According to r2SCAN+U, WMo₂O₆ (P4₂/mnm) (temperature: 300) has a four-phonon contribution to the total scattering rate of heat-carrying phonons at 300 K (BTE, r2SCAN+U) of 3.0 % and a MFP above which phonons contribute half of κ_L at 300 K from the Boltzmann transport equation with r²SCAN+U of 120.5 nm. At the DFT-r2SCAN level, La₂PdThO₆ (P4/mmm) shows a bulk modulus B_0 of 154 GPa. According to DFT-r2SCAN, Cu₈Al (I4/mmm) has an enthalpy of formation of -0.09 eV per atom. According to r2SCAN+D4, LiCuS (F4̄3m) has a ρ of 4.08 g/cc and an E_hull (compound itself excluded from the hull) of 35 meV/atom. According to r2SCAN+D4, for the best-conducting or the mean polarisation, 1T-zirconium ditelluride (P3̄m1) has a photon energy at which the imaginary part of the interband dielectric function reaches 1 (highest-conductivity polarization or polarization average) of 0.65 eV. According to r2SCAN+U, MgTiVO₄ (P4₁22) has an elastic shear modulus of 63 GPa and a Young's modulus E of 167 GPa. According to DFT-r2SCAN, MnCo2B4 (Immm) has a calculated bandgap energy of 0.00 eV. According to DFT-r2SCAN, Ba₂SrC₆F₅ (P3m1) has an optical transmission window width above the lowest-energy plasmon of 1.34 eV, a bandwidth of hyperbolic dispersion of 1.07 eV, a C* of 69, a L* of 50, a CIELAB red–green component of 48 and a yellowness (b*) of 49. According to r2SCAN+D4, GeAs (P-3m1) has a net magnetization of 0.00 Bohr magnetons per atom. At the r2SCAN+rVV10 level, HgSn₂Se₃ (C2/c) shows a ρ of 6.88 g/cc, an E_hull (compound itself excluded from the hull) of 32 meV/atom and a crystal binding energy relative to isolated atoms of 2.98 eV per atom. At the DFT-r2SCAN level, Mg2VIr3 (P4/mmm) (remark: the magnetic order is undecided) shows a maximum local magnetic moment of 0.73 Bohr magnetons, a spontaneous magnetization of 0.00 T, an unsigned degree of spin polarisation at E_F of 0.00 % and an energy of the lowest non-ferromagnetic order relative to the ferromagnetic state of -3 meV per magnetic atom. At the DFT-r2SCAN level, palladium(II) selenide (PdSe) (P4₂/m) shows a ρ of 7.68 g/cc, an E_hull (compound itself excluded from the hull) of -22 meV/atom, a crystal binding energy relative to isolated atoms of 3.70 eV per atom and an electronic DOS g(E_F) of 0.05 per eV per atom. Measurements on PdSe (P42/m) find a density of 7.8 g/cm³. According to DFT-r2SCAN, the (102) surface of HgGaAlGeAs4 (P-421m) has an ionization energy of 5.25 eV. According to r2SCAN+rVV10, ScIr₃B (Pm3̄m) has an average volume per atom of 13.8 Å³ per atom. Experiment gives ScIr3B (Pm-3m) a volume of 12.79 Å³/atom (diffraction). At the MPB, on r2SCAN with the gap of HSE06 level, LiCaMgPTe (P3m1) shows a minimum pitch between two waveguides at 532 nm of 504 nm. At the r2SCAN+rVV10 with independent particles and HSE06's gap level, dysprosium disulfide (DyS₂) (P2₁/c) shows a difference in optical absorption threshold between polarizations of 0.13 eV, a high-frequency dielectric constant ε_∞ in the independent-particle approximation of 8.53, a maximum theoretical power conversion efficiency (PCE) of a solar absorber layer 500 nm thick of 3.7 % and an α(589 nm) of 0.07 per μm.